With PBEsol, we obtain for orthorhombic Co3PtSi8 (Cmmm, #65) a ρ of 6.233 g/cm³, an average nearest-neighbour interatomic distance of 2.304 Å, a unit-cell edge length a of 7.623 Å, a unit-cell parameter b of 10.98 Å, a c of 3.796 Å and a Pt-site bond length averaged over the 8 nearest neighbours of 2.459 Å.
Calculations on ThAu2 (P6/mmm) with r2SCAN yield a volume per atom of 22.7 Å³ per atom. Experiment gives it a volume of 22.06 Å³/atom (diffraction).
Calculations on tetragonal Cs2AuBiI6 (P4/mmm, #123) with PBE yield a ΔHf of -0.92 eV atom⁻¹.
With PBE, we obtain for trigonal InGa3Al2N6 (P3m1, #156) (+0.75% biaxial strain in the (0001) plane) a calculated minimum direct band gap of 1.073 eV.
Calculations on 2H-WSSe (+1.5% shear strain between [1-100] and [11-20]) with PET-MAD-S 1.6+D3(BJ) (machine-learned potential) yield a lowest zone-centre optic mode frequency (negative when imaginary) of 22.91 cm⁻¹.
Calculations on tetragonal CuSn3O4 (P4mm, #99) (+3% biaxial strain in the (100) plane) with LDA (remark: doubtful) yield an E_strained − E_unstrained of 6.455 meV per atom.
With CHGNet 0.3.0 (machine-learned potential), we obtain for CsK3Cl4 (Pm-3m) (-0.8% biaxial strain in the (001) plane) a volume per atom of 35.0 Å³ per atom.
Calculations on tetragonal LaSnPt2 (P4/mmm, #123) with PBE yield a ρ of 12.29 g/cm³, an average nearest-neighbour interatomic distance of 3.055 Å, a unit-cell edge length a of 4.868 Å, a c of 3.693 Å and a Pt-site bond length averaged over the 12 nearest neighbours of 3.184 Å.
With r²SCAN+D3(BJ), we obtain for fluorite CdF2 (Fm-3m) a volume per atom of 12.8 Å³ per atom. Experiment gives it a volume of 13.03 Å³/atom (diffraction).
Calculations on orthorhombic ordered Sn0.5Si1.5GeC (Pmm2, #25) (+2.4% biaxial strain in the (001) plane) with r2SCAN yield a unit-cell edge length a of 3.474 Å, a unit-cell parameter b of 3.740 Å, a c of 10.26 Å, a ρ of 4.637 g/cm³, an average nearest-neighbour interatomic distance of 2.141 Å and a shortest Si–X distance (X in the first shell) of 1.974 Å.
Calculations on rhombohedral CuRuSeTe (R3m, #160) with PET-OMat-S (machine-learned potential) yield a ΔHf of 0.12 eV atom⁻¹.
With PBEsol, we obtain for trigonal ordered Ga0.5Al0.5N (P3m1, #156) (-1% uniaxial strain along [1-100]) a unit-cell edge length a of 3.125 Å, a c of 5.104 Å, a ρ of 4.766 g/cm³, an average nearest-neighbour interatomic distance of 1.905 Å, a shortest Ga–X distance (X in the first shell) of 1.927 Å and a maximum first-shell Ga–neighbour separation r_max of 1.959 Å.
With PBEsol, we obtain for cubic Ni3O4 (Fd-3m, #227) (+1% biaxial strain in the (001) plane) a lowest zone-centre optic mode frequency (negative when imaginary) of 171.7 cm⁻¹.
With LDA, we obtain for Li4I3Cl (Pm-3m) a ΔHf of -1.59 eV atom⁻¹.
With LAK, we obtain for cubic Cs2AgAsCl6 (Fm-3m, #225) (on the lattice of Cs2AgSbCl6) a calculated minimum direct band gap of 2.783 eV.
With EAM (force field), we obtain for PtCuAl2 (P4mm) (remark: doubtful: it relaxed to a cell whose proportions differ from the given one's by over 8%) an incompressibility of 119 GPa.
Calculations on NaLaBiI (P4/mmm) with HSE06 yield a calculated VBM–CBM gap of 0.22 eV.
Calculations on thiospinel CuTi2S4 (Fd-3m) (-2% biaxial strain in the (001) plane) with PBE yield an E_strained − E_unstrained of 6.246 meV per atom and an average in-plane stress (σxx + σyy)/2 (tensile > 0) of -2.776 GPa.
With LDA, we obtain for Na2O (Fm-3m) (+2.4% uniaxial strain along [111]) a volume per atom of 13.3 Å³ per atom. As measured, unstrained Na2O (Fm-3m) has a volume of 14.25 Å³/atom (diffraction).
Calculations on trigonal Au2PbSnS5 (P3m1, #156) with MACE-MPA-0 (machine-learned potential) (remark: doubtful: it includes the strain energy of another functional's geometry) yield a ΔHf of -0.07 eV atom⁻¹.
Calculations on monoclinic Ca2VTaO6 (P2_1/m, #11) with PBE+U yield a unit-cell edge length a of 5.478 Å, a unit-cell parameter b of 7.797 Å, a c of 5.661 Å and a conventional-cell β of 90.20 deg.
Calculations on alpha-NaS (P-62m) (at 1 GPa) with PBE yield a volume per atom of 22.1 Å³ per atom. In experiments on NaS (R-3m) at ambient pressure, the volume is 26.23 Å³/atom (diffraction).
With HSE06@PBE, we obtain for a freestanding sheet of BiSbS3 a CBM depth below vacuum of 4.97 eV.
With vdW-DF-C09, we obtain for BaAl2ZrO6 (P4/mmm) a volume per atom of 10.5 Å³ per atom.
Calculations on monoclinic CoPtNi2Si4 (Pm, #6) (+2% uniaxial strain along [001]) with SevenNet-l3i5 (machine-learned potential) yield a volume per atom of 12.9 Å³ per atom.
With revPBE, we obtain for NbTaSi2 (Pmm2) (at 2.5 GPa) a DOS near EF (about ±0.4 eV) of 0.469 states/eV per atom.
Calculations on hexagonal MoSSe (P-6m2, #187) (-2.4% uniaxial strain along [1-100]) with PBE+D3(BJ) yield a volume per atom of 18.2 Å³ per atom.
Calculations on a freestanding sheet of ordered Sn0.5Ge0.5HfO3 with PBEsol yield a mh* (harmonic average over directions) of 1.389 mₑ.
With PET-OMat-S (machine-learned potential), we obtain for Pd6AlBBi (P-6) (-1.2% uniaxial strain along [0001]) a volume per atom of 15.3 Å³ per atom.
Calculations on Ba2Sn2Se3Te3 (Cm) with PBEsol yield a DOS near EF (about ±0.2 eV) of 0.177 states/eV per atom.
Calculations on trigonal ScBN2 (P3m1, #156) with PBEsol (remark: doubtful) yield a conduction-band effective mass of 0.92 mₑ.
Calculations on rhombohedral Co4GaGe3 (R3, #146) (-2% biaxial strain in the (11-20) plane) with LDA yield a calculated VBM–CBM gap of 0.00 eV.